polar orthorhombic (Pca21) Hf0.5Zr0.5O2 with Se on 3.12% of the anion sites (stress-free, Hf$_{16}$Zr$_{16}$O$_{62}$Se$_2$ SQS supercell, one configuration) was studied in DFT-LDA (remark: not checked against measurements), where its a-axis lattice constant equals 5.235 Å, its b-axis lattice parameter equals 5.043 Å and its cell parameter c equals 5.032 Å.
Measurements on In2 Li1 Ru1 (Fm-3m) find a = 6.439 Å (diffraction). Within GGA-PBEsol, cubic In2 Li1 Ru1 [Fm$\bar{3}$m, No. 225] is found to have a cell parameter a of 6.4265 Å.
Experiment gives Ni1 Sc1 (Pm-3m) a = 3.171 Å (CsCl type). Within GGA-PBEsol, cubic Ni1 Sc1 [Pm$\bar{3}$m, No. 221] is found to have a cell parameter a of 3.1222 Å.
Mg/Ti co-substituted wurtzite Al$_{0.67}$Sc$_{0.33}$N with cation-site fractions of 4.17% Mg and 4.17% Ti (stress-free, Al$_{28}$Sc$_{16}$Ti$_2$Mg$_2$N$_{48}$ SQS supercell, one configuration) was studied in HSE (remark: not checked against measurements), where its a-axis lattice constant equals 3.286 Å and its cell parameter c equals 4.988 Å.
Within r²SCAN, polar orthorhombic (Pca21) Hf$_{0.5}$Zr$_{0.5}$O$_2$ ((001) film, +3% biaxial strain, one Hf$_{16}$Zr$_{16}$O$_{64}$ SQS) (remark: not checked against measurements) is found to have an a-axis lattice constant of 5.425 Å, a b-axis lattice parameter of 5.202 Å and a cell parameter c of 5.004 Å.
Within GGA-PBEsol, wurtzite ZnO with Ca on 8.33% of the cation sites ((0001) film at +2% biaxial strain, one quasi-random Zn44Ca4O48 cell) (remark: not checked against measurements) is found to have an a-axis lattice constant of 3.338 Å and a cell parameter c of 5.102 Å.
wurtzite AlN with Ca on 25% of the cation sites and Ge on 25% of the cation sites (stress-free, one quasi-random Al24Ca12Ge12N48 cell) was studied in r²SCAN (remark: not checked against measurements), where its a-axis lattice constant equals 3.285 Å and its cell parameter c equals 5.195 Å.
Within DFT-LDA, polar orthorhombic (Pca21) Hf0.5Zr0.5O2 with uncompensated vacancies on 3.12% of the O sites ((111) film at 0% biaxial strain, one quasi-random Hf16Zr16O62 cell) (remark: not checked against measurements) is found to have an a-axis lattice constant of 5.195 Å, a b-axis lattice parameter of 5.002 Å and a cell parameter c of 4.989 Å.